DFT results

MACE-MPA-0 (machine-learned potential) run on rutile SnO2 [P42/mnm], +1% uniaxial strain along [100] finished: volume = 13 Å³/atom; vs observed: unstrained SnO2 (P42/mnm): volume 11.91 Å³/atom (diffraction)
LDA run on Ga4Sb3As [P-43m] finished: volume = 26 Å³/atom
PBE run on Ga4PAsSb2 [P1], +0.75% [100] uniaxial strain finished: volume = 26 Å³/atom
PET-MAD-S 1.6 (machine-learned potential) run on Ti3Co3Ge2Si [P-6], -1% equibiaxial strain in (0001) finished: volume = 13 Å³/atom
PET-OMAD-S (machine-learned potential) run on W2TiRuO8 [Pm], +0.5% equibiaxial strain in (001) finished: volume = 11 Å³/atom
PBE run on InGaPBi [R3m] finished: volume = 30 Å³/atom
MACE-MPA-0+D3(BJ) (machine-learned potential) run on CdZnSn2O6 [R3], -1.5% biaxial strain in the (10-10) plane finished: volume = 12 Å³/atom
PET-MAD-S 1.6 (machine-learned potential) run on ordered Hf0.5Ti0.5N [P-6m2] finished: volume = 11 Å³/atom
PBEsol run on Pb2CuTeO6 [I4/m], +2% equibiaxial strain in (001) finished: volume = 13 Å³/atom
PET-OMat-S (machine-learned potential) run on HfTi2V2N5 [R-3m], -1.6% [0001] uniaxial strain finished: volume = 10 Å³/atom
PET-MAD-S 1.6 (machine-learned potential) run on rock-salt PbTe [Fm-3m] finished: volume = 35 Å³/atom; vs observed: volume 33.60 Å³/atom (diffraction)
PET-OMAD-S+D3(BJ) (machine-learned potential) run on ordered HgS0.5Te0.5 [P-4m2], +0.5% [001] uniaxial strain finished: volume = 29 Å³/atom
PBE run on Ba2Pd4PAs3 [P4mm], -1% equibiaxial strain in (110) finished: volume = 22 Å³/atom
PBEsol run on HfSi3O8 [R3m] finished: volume = 20 Å³/atom
PBEsol run on NiAs-type NiTe [P6_3/mmc] finished: volume = 18 Å³/atom; vs observed: volume 18.45 Å³/atom (diffraction)
PET-MAD-S 1.6 (machine-learned potential) run on CsRbPb2F6 [P4/mmm] finished: volume = 22 Å³/atom
SCAN run on cubic perovskite SrSnO3 finished: volume = 13 Å³/atom; vs observed: SrSnO3 (Pnma): volume 13.13 Å³/atom (diffraction)
PET-MAD-S 1.6 (machine-learned potential) run on ordered Sn0.3125Ge0.6875 [P3m1], at 3 GPa finished: volume = 26 Å³/atom
PBEsol run on Ga3BIn [Pm-3m] finished: volume = 18 Å³/atom
PBE+D3(BJ) run on ordered ZrI1.5Br1.5 [Pm], at 1.5 GPa finished: volume = 31 Å³/atom
PBEsol run on SrTiO3 [P4mm], -0.8% equibiaxial strain in (001) finished: volume = 12 Å³/atom; vs observed: unstrained SrTiO3 (Pm-3m): volume 11.85 Å³/atom (diffraction)
PBE run on trigonal LiNbO3 finished: volume = 11 Å³/atom; vs observed: volume 10.62 Å³/atom (293 K, diffraction)
GFN1-xTB (tight binding) run on C5Si3 [P3m1], at 2 GPa finished: volume = 10 Å³/atom
PBEsol run on wurtzite InAs finished: volume = 28 Å³/atom; vs observed: InAs (F-43m): volume 27.79 Å³/atom (diffraction)
LDA run on ordered AlP0.375As0.625 [Amm2] finished: volume = 21 Å³/atom
PET-MAD-S 1.6 (machine-learned potential) run on PtBi2 [P-3m1], initial space group C2/m finished: volume = 27 Å³/atom; vs observed: PtBi2 (Pa-3): volume 25.08 Å³/atom (diffraction)
rVV10 run on Ga2NP [P3m1] finished: volume = 16 Å³/atom
PBE run on InGa2AlO6 [Cm], +0.5% biaxial strain in the (001) plane finished: volume = 12 Å³/atom
r²SCAN+D3(BJ) run on BeZnO2 [P3m1] finished: volume = 9 Å³/atom
PET-MAD-S 1.6 (machine-learned potential) run on NaAgNb2O6 [R3], at 2 GPa finished: volume = 12 Å³/atom
PET-OMAD-S (machine-learned potential) run on In3Ga3AsSb5 [Cm] finished: volume = 30 Å³/atom
PBEsol run on Cu4TiS4 [I-42m], -4.5% biaxial strain in the (001) plane finished: volume = 16 Å³/atom